formula; symmetry; system; method; remark; result; lab value
SrLaNi2S6; Fm-3m; -; PBEsol; -; volume 18 Å^3/atom; -
AsI3; -; sheet, +1% biaxial strain in its plane; PBEsol; -; ionization potential 6.2 eV; -
δ′-Ti2N; I41/amd; -; PBE; -; volume 13 Å^3/atom; volume 12.58 Å³/atom (diffraction)
In2AlN3; P3m1; -; HSE03; -; calculated band-gap energy 1.2 eV; -
La2FeAlO6; Fm-3m; at a pressure of 2.5 GPa; vdW-DF2; -; calculated band-gap energy 0.4 eV; -
TaN; P63/mmc; -; PBE; without LO-TO splitting; top zone-centre optical mode 651 1/cm; -
SiSe2; I-42d; -; PBE; -; volume 28 Å^3/atom; SiSe2 (Ibam): volume 28.25 Å³/atom (diffraction)
SrAg4PbO4; C2; -; PBE; -; bulk elastic modulus 34 GPa; -
VSnTe4; P2/m; -; rVV10; not the ground state; ΔHf -0.2 eV atom⁻¹; -
Ga3AlN4; Cm; under uniaxial strain of +1.2% in the [001] direction; GFN1-xTB (tight binding); -; "energy relative to the unstrained structure 0.824 meV/atom; σ_uniaxial (tensile > 0) 1.728 GPa"; -
AgF2; -; sheet; PBE; -; work function 7.1 eV; -
InS; -; sheet, on the lattice of InSe; PBEsol; -; CBM depth below vacuum 5.2 eV; -
Bi2O2Se; I4/mmm; -0.8% uniaxial strain along [001]; PBEsol+D3(BJ); -; lowest zone-center optical phonon frequency (negative if imaginary) 77.47 1/cm; -
Ba2NbSnO6; P4/mmm; -; r2SCAN; -; volume 14 Å^3/atom; -
CoPtNi2Si4; Pm; -; SevenNet-0 (machine-learned potential); -; "modulus of rigidity (Hill average) 46.96 GPa; E_VRH 128.8 GPa"; -
CsCl-type CoAl; -; -; PBEsol; -; "length of lattice vector a 2.823 angstrom; mass per unit volume 6.344 g/cm^3; mean nearest-neighbor separation 2.444 angstrom; minimum first-shell distance around Al 2.444 angstrom; longest Al bond length in the first coordination shell 2.444 angstrom"; a = 2.86 Å (CsCl type), density 6.14 g/cm³ (B2, from lattice parameters)
SnSi2; I-4m2; biaxially strained by -2.25% in the (001) plane, cell otherwise fixed; LDA; -; "energy relative to the unstrained structure 13.78 meV/atom; average in-plane stress (tensile positive) -4.362 GPa"; -
ScNbMo2Fe2; Imm2; under uniaxial strain of +1% in the [010] direction; PBE; -; volume 15 Å^3/atom; -
SrSnS3; Amm2; at a pressure of 1.5 GPa; TPSS; -; D(E) averaged from about 0.2 eV below to about 0.2 eV above EF 0.216 states/eV per atom; -
In6Sb5N; P31m; -; MACE-MPA-0 (machine-learned potential); -; ΔHf 0.0 eV atom⁻¹; -
SrCaNCl; R3m; +3.6% (0001) biaxial strain; r2SCAN; -; direction-averaged optical dielectric constant 4.269; -
TiHf2NbO8; Cmm2; -; WC; doubtful: it includes the strain energy of another functional's geometry; ΔHf -3.2 eV atom⁻¹; -
In3GaAl2N6; P3m1; -0.8% uniaxial strain along [11-20]; PET-OMat-S (machine-learned potential); -; volume 13 Å^3/atom; -
SrCo3Ir4O12; Im-3; -; PBE+U; -; length of lattice vector a 7.605 angstrom; -